r²SCAN run on Rb2RuTaO6 (space group No. 225) finished: volume = 12.7 Å3/atom
r2SCAN+U run on KFeMo2O8 (space group P-3m1) finished: volume = 16.5 Å3/atom
r²SCAN run on K2CuPdF6 (space group I4/mmm) finished: volume = 14.3 Å3/atom
r²SCAN run on LiCaAu (space group No. 62) finished: volume = 22.2 Å3/atom
r²SCAN run on Er6AcIr2Po2 (space group No. 44) finished: volume = 28.1 Å3/atom
r²SCAN run on Cu2HgS2 (space group No. 5) finished: volume = 19.7 Å3/atom
r²SCAN run on Rb2MnF4 (space group I4/mmm) finished: volume = 17.7 Å3/atom
r²SCAN run on SbAs2 (space group P-3m1) finished: volume = 25.3 Å3/atom
GGA-PBE run on CdAl2SeS3 (space group No. 166) finished: volume = 20.7 Å3/atom
r²SCAN run on MgMnZn2 (space group No. 225) finished: volume = 15.4 Å3/atom
r2SCAN+rVV10 run on Sb2S3 (space group No. 166) finished: volume = 24.4 Å3/atom [measured: Sb2S3 (Pnma): volume 24.25 Å³/atom (diffraction)]
HSEsol run on PdPtS2 (space group No. 47) finished: volume = 18.2 Å3/atom